Simulation summary

Task: estimate the LDA result for HfTaCN in #123.
Answer: density of states within about 0.2 eV of the Fermi level 0.307 states/eV per atom and mean Fermi velocity 9.197 10⁵ m/s

Task: estimate the PBEsol result for Sn2SiO4 in Fd-3m (remark: doubtful).
Answer: density of states within about 0.4 eV of the Fermi level 0.169 states/eV per atom

Task: estimate the LDA result for B2 RhAl in #221 (-0.5% uniaxial strain along [111]).
Answer: density of states within about 0.2 eV of the Fermi level 0.250 states/eV per atom, mean Fermi velocity 5.385 10⁵ m/s, Drude plasma energy (mean over directions) 4.996 eV, Drude plasma energy (in the basal plane) 5.007 eV, Drude plasma energy (along c) 4.973 eV and resistivity times mean free path, ρλ (mean over directions) 16.68 10⁻¹⁶ Ω m²

Q: What does RPBE give for diamond-cubic Ge in Fd-3m (at 1 GPa)?
A: The volume is 24 Å³/atom.
In experiments on Ge (Fd-3m) at ambient pressure, the volume is 22.64 Å³/atom (298 K, diffraction).